| formula | symmetry | system | functional | remark | result | expt. |
|---|---|---|---|---|---|---|
| CaSrTe4 | P4/nbm | - | HSEsol | - | computed Eg^dir 1.628 eV | - |
| Ge3Si6C5 | R3m | 2 GPa | rev-vdW-DF2 | - | cell volume per atom 12.9 A^3/atom | - |
| TaP | Fm-3m | - | N12-SX | - | computed energy band gap 0.00 eV | TaP (I41md): band gap 0 eV (metallic, no gap) |
| CdZr2N | Cmcm | - | MACE-MPA-0 (machine-learned potential) | - | E_f -0.98 eV per atom | - |
| CuRbF6 | R-3 | - | r²SCAN0 | - | computed energy band gap 3.72 eV | - |
| CaB6 | Pm-3m | - | r²SCAN | - | E_f -0.48 eV per atom | formation enthalpy -28.6 kcal/mol (298 K) |
| Zr4NiPd3Bi4 | Fmm2 | - | r²SCAN+rVV10 | - | electronic density of states near the Fermi level (within about 0.4 eV) 0.675 states/eV per atom | - |
| rock-salt InP | Fm-3m | - | GFN1-xTB (tight binding) | - | bulk modulus B0 100 GPa | bulk modulus 130 GPa (NaCl, high-pressure phase, extrapolated to zero pressure, ADXD) |
| MnCuNaTeSe | P3m1 | - | PET-OMat-S (machine-learned potential) | - | cell volume per atom 23.6 A^3/atom | - |
| PbRb2F2I4 | I4/mmm | lattice fixed to that of Cs2PbF2I4 | HSE06 | - | computed Eg^dir 1.296 eV | - |
| InHf2C MAX phase | P63/mmc | uniaxial strain ε = -2% along [1-100] | r²SCAN | - | cell parameter a 3.264 Å; c-axis lattice parameter 14.84 Å; mass density 11.60 g/cc; avg. NN distance rNN 2.460 Å; shortest C nearest-neighbour distance 2.237 Å; maximum first-shell C–neighbour separation r_max 2.263 Å | unstrained InHf2C (P63/mmc): a = 3.31 Å (powder, X-ray diffraction), density 11.57 g/cm³ (theoretical density from lattice parameters) |
| pyrite PtP2 | - | - | rev-vdW-DF2 | - | cell volume per atom 15.9 A^3/atom | volume 15.40 Å³/atom (diffraction) |
| Pb2AgAu2Pd3 | Amm2 | - | PET-OMat-S (machine-learned potential) | - | cell volume per atom 19.1 A^3/atom | - |
| Mg2CaS3 | C2/m | - | PBEsol | - | bulk modulus B0 71 GPa | - |
| Ag8Ga | I4/mmm | - | MACE-MPA-0 (machine-learned potential) | without LO-TO splitting | highest optical phonon frequency at Γ 132 cm^-1 | - |
| VW2S4Se2 | P3m1 | AFM stacking of FM (0001) layers | r²SCAN+D3(BJ) | doubtful: it includes the strain energy of another functional's geometry | energy difference E − EFM (reference initialized as FM) 0.08 meV per V atom | - |